Calculated properties

r²SCAN gives FeCo3Ni3B3 (space group P63mc) a cell volume per atom of 9.1 Å3/atom.
r²SCAN gives Ba3In4O9 (space group R32) a cell volume per atom of 15.4 Å3/atom.
PBEsol gives MgCoPt2 (space group P4/mmm) a cell volume per atom of 14.2 Å3/atom.
r2SCAN+rVV10 gives Sn(OH)Br (space group P42/nmc) a cell volume per atom of 22.4 Å3/atom.
When Bi4Te3 (R-3m) is measured, the volume is 34.22 Å³/atom (diffraction). r2SCAN+rVV10 gives pilsenite (Bi4Te3) (space group R-3m) a cell volume per atom of 34.6 Å3/atom.
r²SCAN gives Sr2DyOsO6 (space group C2/m) a cell volume per atom of 13.8 Å3/atom.
In experiments on ReTeS (F-43m), the volume is 21.19 Å³/atom (diffraction). r2SCAN+rVV10 predicts that ReTeS (space group F-43m) has a cell volume per atom of 21.4 Å3/atom.
When AlBO3 (R-3c) is measured, the volume is 7.91 Å³/atom (diffraction). r²SCAN gives AlBO3 (space group C2/c) a cell volume per atom of 8.0 Å3/atom.
r²SCAN gives Cu2Ge2O5 (space group P-1) a cell volume per atom of 12.2 Å3/atom.
r²SCAN predicts that Mn5Al8 (space group I-43m) has a cell volume per atom of 14.2 Å3/atom.
r2SCAN+rVV10 gives PmP2O6Br (space group Pbcm) a cell volume per atom of 14.7 Å3/atom.
PBEsol gives VCo2Ni6Si2 (space group Immm) a cell volume per atom of 10.9 Å3/atom.
r²SCAN predicts that La2ScSi (space group I4/mmm) has a cell volume per atom of 29.7 Å3/atom.
r²SCAN predicts that V2Rh5Ga2Al (space group R-3m) has a cell volume per atom of 13.7 Å3/atom.
r²SCAN gives VCrGe2 (space group Fm-3m) (ISPIN = 1) a cell volume per atom of 13.4 Å3/atom.
r²SCAN gives Sc2MoO6 (space group P321) a cell volume per atom of 11.6 Å3/atom.